First-principles data

SnSiTe₃ (space group P3̄1m) was studied in rev-vdW-DF2, where its volume equals 31 Å³ per atom.

Bi₂SrO₆ (space group P3̄1m) (pressure: 5 GPa) was studied in DD-RSH-CAM, where its calculated band gap equals 4.2 eV. Experimentally, Bi2SrO6 (P-31m) at ambient pressure has an optical gap of 2.0 eV (diffuse reflectance).

FePtNi3 (space group Imm2) (on the lattice of FeCoNi3) was studied in HSE03, where its net magnetic moment equals 1.1 μB per atom.

Within rev-vdW-DF2, C (space group I4/mmm) is found to have a volume of 7 Å³ per atom. Measurements on C (Fd-3m) find a volume of 5.67 Å³/atom (313 K, diffraction).

Within MACE-MPA-0 (machine-learned potential), SnNi₂Sr₂Si₃ (space group Cm) (uniaxially strained by +1.5% along [100]) is found to have a volume of 20 Å³ per atom.

BaCsAs (space group P6̄2m) was studied in hybrid DFT (HSE06), where its formation energy equals -0.6 eV per atom.

red lead (Pb₃O₄) (uniaxially strained by -2.4% along [110]) was studied in DFT-PBEsol, where its calculated band gap equals 1.1 eV. Experiment gives unstrained Pb3O4 (red lead, P42/mbc) a band gap of 2.25 eV.

Li2TeCl6 (space group P-31c) was studied in r²SCAN+D3(BJ), where its calculated band gap equals 3.2 eV.

Within r²SCAN+D4+SOC, CuK₂Rb₃AsP (space group R3̄m) (R3̄m ordered phase, 100% dissimilar pairs) (remark: doubtful: it includes the strain energy of another functional's geometry) is found to have an energy relative to the R3m order of 0.022 meV/atom.

Cu₉MnNb₂ (space group P4/mmm) (cell parameters taken from Nb₂MnPt₉) was studied in DFT (r2SCAN), where its density of states within about 0.4 eV of the Fermi level equals 0.805 states/eV per atom, its spin polarisation near the Fermi level equals -12.09 % and its largest spin moment on one atom equals 4.264 μB.

Within LDA (VWN), fcc Fe (space group Fm-3m) (-1% uniaxial strain along [110]) is found to have a net magnetic moment of 2.4 μB per atom. Experiment gives Fe (fcc, Fm-3m) a saturation moment per atom of 2.5 μB (film, metastable fcc, epitaxial, high-spin, lattice constant 3.65 A).

Zn₂CuPdSr₄ (space group P6̄m2) (cell parameters taken from Ba₄PdCuZn₂) was studied in rVV10, where its bulk modulus equals 10 GPa.

Within r²SCAN+D3(BJ), W2MoS6 (space group P-6m2) is found to have a formation energy of -1.0 eV per atom.

PtP (space group R3̄m) ((0001) plane strained biaxially by -4.5%, remaining dimensions unchanged) was studied in SCAN, where its density of states within about 0.2 eV of the Fermi level equals 0.523 states/eV per atom and its mean Fermi velocity equals 5.617 10⁵ m/s.

ZnK₂Cl₂Br₂ (space group I4/mmm) (cell parameters taken from K₂CdCl₂Br₂) was studied in SCAN, where its mean electron effective mass equals 0.49 electron masses.

CuPd₃O (space group Pm3̄m) was studied in PET-OMat-S (machine-learned potential), where its lowest optical phonon at the zone centre (negative if imaginary) equals 80.77 cm⁻¹.

Ni₃PtFe₃Mn (space group Imm2) ((001) biaxial strain, ε = -0.5%) was studied in DFT (r2SCAN), where its lattice constant a equals 3.691 Å, its lattice constant b equals 3.707 Å, its lattice constant c equals 14.21 Å, its density equals 10.14 g/cm³, its mean distance to the nearest neighbour equals 2.528 Å and its shortest distance from Fe to its first shell of neighbours equals 2.500 Å.

Within r²SCAN+rVV10, GaAl₄N₄As (space group I4̄m2) is found to have a density of states within about 0.2 eV of the Fermi level of 0.101 states/eV per atom.

Within HSE06+D3, C₈H₁₀Se₄ (space group P2₁) is found to have a volume of 13 Å³ per atom.

Within PET-OMat-S (machine-learned potential), VNbTi₂Si₄ (space group Pmmm) ((010) biaxial strain, ε = -1.5%) is found to have an energy relative to the unstrained cell of 6.319 meV/atom and a mean in-plane stress, positive in tension of -4.804 GPa.

Within hybrid DFT (HSE06), Pt₃GdGe (space group P4mm) (cell parameters taken from ScPt₃Ge) is found to have a bulk modulus of 157 GPa.

Within BEEF-vdW, Fe₄WV (space group F4̄3m) (remark: doubtful) is found to have a formation energy of 0.0 eV per atom.

Within MACE-MPA-0 (machine-learned potential), CoFeVGe (space group P4mm) is found to have a shear modulus (Hill average) of 41.20 GPa, a Young's modulus (Hill average) of 113.3 GPa, an elastic constant C11 of 156.8 GPa, an elastic constant C12 of 147.1 GPa, an elastic constant C13 of 125.3 GPa and an elastic constant C33 of 270.1 GPa.

Within PET-OMAD-S (machine-learned potential), GaNb₂ (space group I4/mmm) is found to have an elastic constant C44 of 52.22 GPa, a Poisson's ratio (Hill average) of 0.342, a longitudinal speed of sound in a polycrystal of 5.132 km/s, a transverse speed of sound in a polycrystal of 2.513 km/s and an elastic Debye temperature of 327.9 K.

Within MACE-MPA-0 (machine-learned potential), Ni₃Co₇ (space group C2/m) is found to have a formation energy of 0.0 eV per atom.

Within TASK, chalcopyrite-type CuPN₂ ((100) biaxial strain, ε = -0.8%) (remark: doubtful) is found to have a hole mass (harmonic mean over directions) of 2.288 m_e.

Within TASK, Ga₄SiC₄ (space group P6₃mc) ((0001) biaxial strain, ε = -0.75%) is found to have a calculated band gap of 1.4 eV.

Nb₂FeCa₃O₉ (space group P3̄m1) (pressure: 12 GPa) was studied in DFT (LDA), where its calculated band gap equals 0.7 eV.

AlAgMg₂Te₄ (space group I4̄2m) was studied in vdW-DF-cx, where its volume equals 32 Å³ per atom.

SrRu2Se6 (space group P-31m) was studied in vdW-DF-cx, where its density of states within about 0.2 eV of the Fermi level equals 0.396 states/eV per atom.

Within MACE-MPA-0 (machine-learned potential), MnRu2PtNi4 (space group P4/mmm) is found to have a lowest optical phonon at the zone centre (negative if imaginary) of 104.5 cm⁻¹.

Within DFT (r2SCAN), VNbLu₂O₈ (space group C2) (pressure: 1.5 GPa) is found to have a median energy of the optical transitions of 7.673 eV.